First-principles data

| crystal | space group | experiment | theory | atomic volume [A^3/atom] |
|---|---|---|---|---|
| SrLa2Sn2 | P4/mbm | - | AM05 | 33.5 |
| titanium digermanide | P6₂22, hexagonal | TiGe2 (Fddd): volume = 15.97 Å³/atom (diffraction) | PBEsol | 15.5 |
| Y7LuC3N | R3m | - | HSE06 | 22.1 |
| Ag2 Cd1 Ge1 Se1 Te3 | Cm, monoclinic | - | SevenNet-0 (machine-learned potential) | 31.7 |
| YLuCu4O8 | I-4 | - | PBEsol | 10.6 |
| As1 Bi1 Li2 Mg2 | P-4m2, tetragonal | - | PBEsol | 22.4 |
| Cu2 S2 Se1 Si1 | Imm2, orthorhombic | - | PBEsol | 18.2 |
| Hf5TaRu6 | Immm | - | PET-MAD-S 1.6 (machine-learned potential) | 16.8 |
| Ag8 As6 Ba4 Bi1 Sn1 | I-42m, tetragonal | - | r2SCAN | 24.5 |
| Ta2V2CrRh | Pm | - | HSE06 | 14.5 |
| perovskite YGaO₃ | - | - | r2SCAN | 11.0 |
| Ag1 Hf2 Li1 Sc2 Se8 | Imm2, orthorhombic | - | PBEsol | 24.0 |